LaBiO4, slab model of the (001) surface, slab thickness of about 10 Å, indexed in the ordered cell, O atoms nearest the surface replaced with S by HISS → valence band maximum below the vacuum level 7.03 eV
Sc4IrCu2Zn (R-3m), neutral V_{Sc} defect (8-fold site), 32-atom simulation cell by BEEF-vdW → electronic density of states near the Fermi level (within about 0.4 eV) 0.737 states/eV per atom
Ti3ZnCN (P-3m1), Si_{C} defect, substituted fraction x = 1/8 by HSEsol → electronic density of states near the Fermi level (within about 0.4 eV) 0.297 states/eV per atom
AuCuIn (I4mm) by DFT-HSE06 → electronic density of states near the Fermi level (within about 0.2 eV) 0.238 states/eV per atom, Fermi velocity averaged over the Fermi surface 13.72 10⁵ m/s
SrPtWO6 (P312), neutral V_{O} defect, 27-atom supercell, referenced to the pure elements by r2SCAN+D3(BJ)-ATM → energy of formation 2.42 eV
UO3 (P212121), (100) surface, 10.4 Å film by HISS → valence band maximum below the vacuum level 8.59 eV
V2Ru5Ir (Amm2), neutral v_{Ir} defect, 32-atom supercell, referenced to the pure elements by r2SCAN+SOC → energy of formation 2.95 eV
MgZr2Pt (P4mm), (110) surface, 4.7 Å film by DFT-HSE06 (remark: doubtful: it includes the strain energy of another functional's geometry) → surface energy 1.49 J/m2
HfZrSSe3 (Cm), 2D form, 1 layer thick by DFT (LDA) → EA 5.46 eV
CoCuAl6 (Pmmm), neutral V_{Co} defect, 32-atom supercell, referenced to the pure elements by r2SCAN+rVV10 → energy of formation 1.29 eV
delafossite CuGaO2 by DFT-HSE06 → calculated widest gap in the density of states around EF 2.429 eV, calculated E_LUMO − E_HOMO 2.429 eV [experimental value: band gap = 2.55 eV (powder, optical absorption)]
Sn5Ge7 (P2), P substituting for Ge (site 4 of 4), 1 in 14 by optB88-vdW → electronic density of states near the Fermi level (within about 0.4 eV) 0.160 states/eV per atom